DFT results

Task: estimate the DFT-HSE06 result for ordered Hf0.5Ti0.5O2 in P-421m (-0.8% (001) biaxial strain).
Answer: theoretical Eg^dir 4.098 eV

Q: What does DFT-HSE06 give for RbTiPO5 in Pna21 (at 5 GPa)?
A: The theoretical Eg^dir is 4.925 eV and the hole effective mass (harmonic mean over directions) is 1.765 mₑ.
Experimentally, RbTiPO5 (Pna21) at ambient pressure has an optical gap of 3.35 eV (along b, polarized transmission).

Q: What does TASK give for C2H12N12O4 in C2/c (at 3 GPa)?
A: The theoretical Eg^dir is 2.395 eV.

Task: estimate the HSE06@PBE result for NaNCO in R3m.
Answer: theoretical Eg^dir 6.062 eV

Task: estimate the evGW0@r2SCAN result for In2TeSe in Fmmm.
Answer: theoretical Eg^dir 0.617 eV

Q: What does CAM-B3LYP give for C3H12GaN in R3m?
A: The theoretical Eg^dir is 10.06 eV.

Q: What does PBE0 give for C2N2S3 in Pnma?
A: The theoretical Eg^dir is 4.508 eV.

Q: What does DFT-r2SCAN give for C6Br4F8N2O6 in P-1?
A: The theoretical Eg^dir is 3.382 eV.

Task: estimate the N12-SX result for Cd4Zn4Se7Te in Pmm2 ([001]–[100] shear strain: +3%).
Answer: theoretical Eg^dir 1.616 eV

Q: What does evGW0@r2SCAN give for CuSc4AlTe8 in P-42m?
A: The theoretical Eg^dir is 1.950 eV.

Task: estimate the evGW@r2SCAN result for TiGa2F8 in C2/m.
Answer: theoretical Eg^dir 6.894 eV

Task: estimate the RS-DDH result for BaSrAu2S2F2 in P4mm.
Answer: theoretical Eg^dir 1.355 eV

Task: estimate the DFT-HSE06 result for Sr3Mg2P4 in C2/m (+2% (100) biaxial strain).
Answer: theoretical Eg^dir 0.581 eV

Task: estimate the HSE12s result for C10H14N4O3 in P-1 (under 2 GPa).
Answer: theoretical Eg^dir 3.454 eV

Q: What does HSEsol give for chalcopyrite ZnSnAs2 in I-42d (-1.5% biaxial strain in the (001) plane)?
A: The theoretical Eg^dir is 0.610 eV.
Experimentally, unstrained ZnSnAs2 (I-42d) has a band gap of 0.67 eV.

Task: estimate the HSEsol result for Ba2YAgO4 in P4/mmm.
Answer: theoretical Eg^dir 3.244 eV

Q: What does DFT-HSE06 give for elemental tin in Cmcm (+1.5% (001) biaxial strain) (remark: doubtful: the k-points may have missed a band edge, or a crossing of bands)?
A: The theoretical Eg^dir is 0.474 eV.
Experimentally, unstrained Sn (α, Fd-3m) has a band gap of 0.0 eV (0 K).

Q: What does v2-sregTM give for FeSeO in P21/c (+1.2% biaxial strain in the (100) plane)?
A: The theoretical Eg^dir is 1.099 eV.

Q: What does DFT-PBEsol give for BaSnSb2O8 in C2/m?
A: The theoretical Eg^dir is 1.874 eV.

Task: estimate the vdW-DF-C09 result for C4H5N3O2 in P1 (at 3 GPa).
Answer: theoretical Eg^dir 2.069 eV

Q: What does PBEsol+D3(BJ) give for LiH3N3C3Se3Cl in R3m?
A: The theoretical Eg^dir is 1.352 eV.

Q: What does DFT-HSE06 give for SbB4N5 in I-4 (on the lattice of AlB4N5)?
A: The theoretical Eg^dir is 0.710 eV.

Task: estimate the DFT-r2SCAN result for La6BiSbS6 in Cm.
Answer: theoretical Eg^dir 1.273 eV

Task: estimate the DD-r2SCANH result for SbAs7O12 in P1.
Answer: theoretical Eg^dir 4.532 eV